DFT results

CdAs2O6 [P-31m, No. 162] ((0001) plane strained biaxially by -0.75%) was studied in GGA-PBE, where its calculated energy gap equals 2.33 eV.
anduoite (RuAs2) ((001) plane strained biaxially by +1.6%) was studied in MS2, where its cell volume per atom equals 16.9 A^3/atom. Measurements on unstrained RuAs2 (Pnnm) find a volume of 16.61 Å³/atom (diffraction).
Within LDA, NaCl-type BiSc (remark: without LO-TO splitting) is found to have an ω_max(Γ) of 201 1/cm.
Al8P7As [Cm, No. 8] was studied in r²SCAN, where its me* equals 0.32 m0.